Formula & Space group & Case & Functional & Theoretical smallest direct gap [eV] & lab value \\
\hline
chalcopyrite-type ZnGeP2 & - & (110)-oriented surface, 5.8 Å film & PBE & 0.465 & bulk ZnGeP2 (chalcopyrite, I-42d): smallest direct gap 2.37 eV (300 K, A transition, pseudodirect material) \\
chalcopyrite AgAlS2 & - & - & r²SCAN & 2.476 & band gap 3.13 eV (chalcopyrite) \\
SnGeSi & No. 8 & (010)-oriented surface, 4.2 Å film, hydrogen-capped & HSEsol & 2.658 & - \\
Sb2S3 & No. 166 & nanosheet, 1 layer & PBE+D3 & 1.043 & bulk Sb2S3 (Pnma): smallest direct gap 1.72 eV (single crystal, direct, optical absorption) \\
MgZnO2 & No. 160 & - & HSE06@PBE & 3.351 & MgZnO2 (alloy, P63mc): band gap 4.5 eV (film) \\
GeSb2Se2Te2 & R3m & sheet, 2 layers & HSE06 & 0.338 & - \\
PAsO4 & No. 62 & nanosheet, 3 layers & HSE06@PBE & 6.030 & - \\
InAlN2 & P3m1 & (11-20) surface, 5.0 Å film & HSE06@PBE & 1.684 & Al0.5In0.5N (alloy, wurtzite, P63mc): optical gap 2.56 eV (film, sputtered on sapphire, degenerate n-type 10^20-10^21 cm-3, Burstein-Moss shifted) \\
Mg3ZnO4 & No. 166 & - & HSE06 & 5.178 & - \\
WSSe & No. 160 & nanosheet, 1 layer & SCAN & 1.899 & WSSe (alloy, P63/mmc): optical gap 1.77 eV (1 layer, micro-photoluminescence peak) \\
InAl2Sb3 & I-4m2 & - & PBEsol & 0.772 & - \\
GeSiO4 & No. 20 & (110)-oriented surface, 15.0 Å film & HSE06@PBE & 6.215 & - \\
ilmenite-type ZnSnO3 & R-3 & (10-11) surface, 8.8 Å film & HSE06@PBE & 2.694 & bulk ZnSnO3 (R-3): optical gap 3.7 eV (at an unstated temperature, by optical absorption) \\
MgZnF4 & Cmmm & (100) surface, 10.1 Å film & PBE & 4.331 & - \\
KNaI2 & No. 166 & (11-20)-oriented surface, 9.4 Å film & PBE & 3.471 & - \\
SnO2 & Pbca & - & HSE03 & 2.756 & SnO2 (tetragonal, P42/mnm): band gap 3.54 eV (300 K) \\